DFT results

A Sn_Ga center (site 3 of 3) in indium gallium nitride (InGa3N4) in P3m1 (16.7% Sn-doped) was studied in DFT (r2SCAN), where its cell parameter a equals 3.307 Å, its unit-cell parameter c equals 11.04 Å, its average bond length at the dopant site (4 nearest neighbors) equals 2.169 Å and its ΔV/V (per-atom volumes) equals 4.997 %.
Within DFT (PBE), the PtPdGeSi (100) surface in Pmn21 (3.6 Å thick film) is found to have an electronic DOS in a window of about ±0.2 eV centered on the Fermi energy of 0.579 states/eV per atom.
Within PW91, Y2Hf2Zr3Ti in Fmm2 is found to have an electronic DOS in a window of about ±0.4 eV centered on the Fermi energy of 1.175 states/eV per atom.
MoSTe in P63mc was studied in PBE+D3(BJ), where its calculated min. direct gap equals 1.298 eV.
In2Ga2AsSb3 in R3m was studied in DFT (r2SCAN), where its cell parameter a equals 4.410 Å and its unit-cell parameter c equals 43.43 Å.
A S_O center (next to 6 Mg) in magnesium zinc oxide (Mg3ZnO4) in Pm-3m (1 out of 16) was studied in HSEsol (remark: doubtful: the step to a band edge, which was taken from another method's bands, may not hold here), where its calculated width of the largest electronic gap close to E_F equals 3.504 eV and its calculated energy separation between the highest filled and lowest empty states equals 3.504 eV.
the CdSbS2Br (010) surface in C2/m (3.9 Å thick film) was studied in r2SCAN+D3(BJ), where its EA equals 3.63 eV.
Within DFT (r2SCAN), the (100) face of tungsten arsenide (WAs2) in C2/m (4.0 Å thick film) is found to have a calculated VBM–CBM gap of 0.00 eV.
Hg4CdSeTe4 in R3m was studied in DFT (PBEsol), where its cell parameter a equals 4.553 Å, its unit-cell parameter c equals 55.62 Å, its mass per unit volume equals 7.504 g/cm3, its mean NN distance equals 2.766 Å and its closest atom–atom distance equals 2.657 Å.
Within optB88-vdW, the (010) face of W4Mo intermetallic in Fmmm (8.9 Å thick film) is found to have a calculated VBM–CBM gap of 0.00 eV.
the orthorhombic YbH2 (001) surface (9.8 Å thick film) was studied in DFT (PBEsol) (remark: 4f levels left out), where its calculated min. direct gap equals 2.922 eV.
the alpha-quartz SiO2 (0001) surface (9.2 Å thick film) was studied in DFT (PBE), where its mean NN distance equals 1.599 Å, its film thickness measured between the outermost atomic centers equals 8.423 Å and its closest atom–atom distance equals 1.523 Å.
the GeTe (10-10) surface in P63/mmc (18.4 Å thick film) was studied in SevenNet-0 (machine-learned potential), where its surface energy σ equals 0.21 J m-2.
Within hybrid DFT (HSE06), the (11-20) face of silver scandium sulfide (AgScS2) in R3m (5.6 Å thick film) is found to have a calculated min. direct gap of 2.861 eV.
Within PET-MAD-S 1.6 (machine-learned potential), a Nb_W[0] center in niobium tungsten selenide (NbWSe4) in P-6m2 (24-atom simulation cell, with respect to the elemental phases) (remark: doubtful: it includes the strain energy of another functional's geometry) is found to have a formation enthalpy of -1.25 eV.
Within DFT (PBEsol), the (100) face of indium aluminum arsenide (InAl3As4) in I4/mmm (5.4 Å thick film) is found to have a work function φ of 4.93 eV.
the Cs2FI (100) surface in P4/mbm (4.4 Å thick film) was studied in DFT (PBEsol), where its E_vac − E_VBM equals 3.62 eV.
A V_O[0] center in cubic perovskite SrTiO3 (cell size N_atoms = 40) was studied in DFT (PBE), where its mean outward relaxation of the nearest neighbours around the defect equals 0.083 Å and its maximum host-atom displacement equals 0.108 Å.
A Sn_Si[0] center (3-fold site) in SnCSi in P3m1 (24-atom simulation cell, with respect to the elemental phases) was studied in DFT (PBEsol), where its formation enthalpy equals 1.22 eV.
Sc4As3P in Pm-3m was studied in PET-OMat-S (machine-learned potential), where its polycrystalline shear wave velocity equals 3.436 km s⁻¹ and its Debye temperature from elastic wave velocities equals 416.5 K.
Within DFT (PBE), rocksalt EuO is found to have a VRH shear modulus G of 63.38 GPa, a Young's modulus (Voigt–Reuss–Hill average) of 156.1 GPa, a C11 of 198.2 GPa, a C12 of 46.24 GPa, a C44 of 56.15 GPa and a highest spin magnetic moment among all atomic sites of 6.579 μ_B. Experimentally, it has a C11 of 192 GPa (78 K), a C12 of 42 GPa (ultrasonic velocity), a C44 of 54.2 GPa (single crystal, 78 K, ultrasonic velocities) and an ordered moment of 6.9 μB (rock salt, for Eu).
A V_Si[0] center in SnSiO4 in C2221 (24-atom simulation cell, with respect to the elemental phases) was studied in r2SCAN+D3(BJ)-ATM, where its formation enthalpy equals 14.25 eV.
Within PBE+D3(BJ), manganese cobalt oxide (MnCo2O6) in C2/m is found to have a total magnetic moment per atom of 0.46 Bohr magnetons per atom.
Within DFT (PBE), the Sb4Se3Te3 (010) surface in C2/m (4.1 Å thick film) is found to have an E_vac − E_VBM of 4.80 eV.
An O_i[0] center in sodium thorium fluoride (Na2ThF6) in P-62m (cell size N_atoms = 27) was studied in DFT (r2SCAN), where its calculated width of the largest electronic gap close to E_F equals 4.291 eV and its calculated energy separation between the highest filled and lowest empty states equals 4.291 eV.
A Cd_Al center in Ge2SbAlTe5 in P3m1 (1 out of 4) was studied in rVV10, where its substitution energy E_sub equals 0.36 eV.
indium oxide (In2O3) in C2/m was studied in LAK, where its calculated VBM–CBM gap equals 1.87 eV. Experiment gives In2O3 (cubic, Ia-3) a band gap of 2.8 eV.
Within HSE06@PBE, the Ge3Si (10-10) surface in P63mc (3.4 Å thick hydrogen-passivated film) is found to have a calculated VBM–CBM gap of 2.40 eV.
SnSi5C6 in Cm was studied in PET-OMAD-S (machine-learned potential), where its bulk modulus B equals 196 GPa.
the cubic VC (001) surface (8.3 Å thick film) was studied in SevenNet-l3i5 (machine-learned potential), where its surface energy σ equals 1.70 J m-2. In experiments on VC (Fm-3m), the mean surface energy is 1.35 J/m².
A C_Ge[0] center in Sn2CGe in P-4m2 (32-atom simulation cell, with respect to the elemental phases) was studied in PET-MAD-S 1.6 (machine-learned potential), where its formation enthalpy equals 1.58 eV.
Within DFT (r2SCAN), Mo3Co3Ge2Si2 in Pm is found to have an electronic DOS in a window of about ±0.4 eV centered on the Fermi energy of 0.809 states/eV per atom.